Calculated properties

crystal	space group	case	theory	remark	result	expt.
Hf2Se4Te2Zr	Cm	-	HSE06+D3	-	calculated smallest direct gap 0.676 eV	-
pyrochlore-type O7Sc2Si2	-	-	SevenNet-0 (machine-learned potential)	-	shear modulus (Hill average) 141.0 GPa; Young's modulus (Hill average) 354.4 GPa; elastic constant C11 466.2 GPa; elastic constant C12 131.5 GPa; elastic constant C44 125.7 GPa; Poisson's ratio (Hill average) 0.257	O7Sc2Si2 (beta (type C), C2/m): Young's modulus 229 GPa (ceramic, 300 K, nanoindentation)
AlCaHSi (11-20) surface	P3m1	4.1 Å film	GGA-PBEsol	-	electron affinity 3.7 eV	-
SrCa3O4	Pm-3m	Y substituting for Sr, 1 in 8	HSE	-	calculated widest gap near the Fermi level 4.921 eV; calculated gap between filled and empty levels 0.000 eV	-
Au4In3Sn3	P3m1	Ag on the Au site (Ag_Au) (site 1 of 4), 1 in 12	r²SCAN+SOC	doubtful: it includes the strain energy of another functional's geometry	substitution energy 0.7 eV	-
PbS6Sn5	C2/m	-	GGA-PBEsol	-	volume 24 Å³/atom	-
Ga2NSc6 (111) surface	Fm-3m	20.1 Å film	PET-MAD-S 1.6 (machine-learned potential)	-	surface energy 1.4 J/m2	-
As2U (100) surface	P4/nmm	5.9 Å film	GGA-PBEsol	-	density of states within about 0.2 eV of the Fermi level 1.822 states/eV per atom; spin polarisation near the Fermi level 85.00 %; largest spin moment on one atom 1.783 μB	-
C3Si2Ti	Cm	neutral C vacancy (V_C) (site 4 of 6), 48-atom cell, from the pure elements	GGA-PBEsol	-	defect formation energy 2.6 eV	-
Au2HfZn (110) surface	Fm-3m	4.6 Å film	r²SCAN	-	surface energy 1.2 J/m2	-
CGaTa2 MAX phase	P63/mmc	Bi on the Ga site (Bi_Ga), 1 in 8	GGA-PBEsol	-	density of states within about 0.4 eV of the Fermi level 0.391 states/eV per atom	-
InSnSr2 (100) surface	P21/m	12.5 Å film	rev-vdW-DF2	-	work function 3.2 eV	-
Mn2Pt5Zn	Pbam	-	HSE	-	density of states within about 0.4 eV of the Fermi level 0.324 states/eV per atom; spin polarisation near the Fermi level 11.35 %; largest spin moment on one atom 4.343 μB	-
BK3P2	C2/c	-	HSE	-	volume 29 Å³/atom	volume 29.20 Å³/atom (diffraction)
Mg2Pd2In3	C2/m	-	GGA-PBEsol	without LO-TO splitting	top optical phonon 230 cm-1	-
Cu2TiW5	P-4m2	-	HSE	-	calculated band gap 0.0 eV	-
InMg2Ru	P63/mmc	-	r²SCAN	-	lattice constant a 4.621 Å; lattice constant c 8.352 Å; density 5.687 g/cm³; mean distance to the nearest neighbour 2.698 Å; shortest distance between two atoms 2.668 Å	-
AlFeMnMoV	R3m	neutral vanadium-on-Al antisite, 35-atom cell, from the pure elements	GGA-PBEsol	-	defect formation energy 1.0 eV	-
IrP2 (010) surface	P21/c	5.8 Å film	GGA-PBEsol	-	electron affinity 4.8 eV	-
CrB-type SrGe	Cmcm	Ca substituting for Sr, 1 in 16	r²SCAN	-	lattice constant a 4.813 Å; lattice constant b 11.33 Å; lattice constant c 4.189 Å; mean distance from the doped site to its 15 nearest neighbours 3.670 Å; change in volume per atom -0.905 %	-
Y3Si4	Cmcm	Ga substituting for Si (next to 3 Si and 6 Y), 6.25% Ga	GGA-PBEsol	-	density of states within about 0.4 eV of the Fermi level 0.427 states/eV per atom	-
ordered Ge0.5Si5.5C	R3m	N on the C site (N_C) (site 1 of 2), 1 in 6	GGA-PBEsol	-	substitution energy -1.5 eV	-
Hf2PtW	Cmmm	-	PET-OMat-S (machine-learned potential)	-	shear modulus (Hill average) 63.03 GPa; Young's modulus (Hill average) 169.2 GPa; elastic constant C11 245.7 GPa; elastic constant C12 160.7 GPa; elastic constant C13 131.1 GPa; elastic constant C33 266.4 GPa	-
BTe2Ti4	I4/m	neutral native B interstitial (B_i), 28-atom cell	r²SCAN	-	density of states within about 0.4 eV of the Fermi level 0.655 states/eV per atom	-
rutile GeO2	-	Ir on the Ge site (Ir_Ge), 1 in 16	HSE	doubtful	calculated widest gap near the Fermi level 1.887 eV	undoped GeO2 (rutile, P42/mnm): band gap 4.68 eV (10 K, optical absorption)
PPd2 (110) surface	Cmc21	7.9 Å film	BEEF-vdW	doubtful: the cells may differ in a second way, such as a distortion that only some of them made, so their differences needn't come from the stated change	work function 5.0 eV	-
orthorhombic FeO3Y	-	-	GGA-PBEsol	-	volume 10 Å³/atom	volume 11.19 Å³/atom (diffraction)
AgIrRu6	P4/mmm	-	r²SCAN+D3(BJ)-ATM	-	density of states within about 0.4 eV of the Fermi level 1.122 states/eV per atom	-
RhTi2 (110) surface	I4/mmm	4.3 Å film	vdW-DF-cx	doubtful: it includes the strain energy of another functional's geometry	surface energy 2.5 J/m2	-
AuIn2La3Mg3 (10-10) surface	P-62m	19.9 Å film	BLYP	-	work function 2.1 eV	-
Zr6PdSe2	-	(10-10) film, about 13 Å thick (on the ordered crystal's own axes), with Hf for the outermost Zr	GGA-PBEsol	-	work function 3.7 eV	-
CoGaGeRu (110) surface	F-43m	4.2 Å film	PBEsol+SOC	-	work function 4.9 eV	-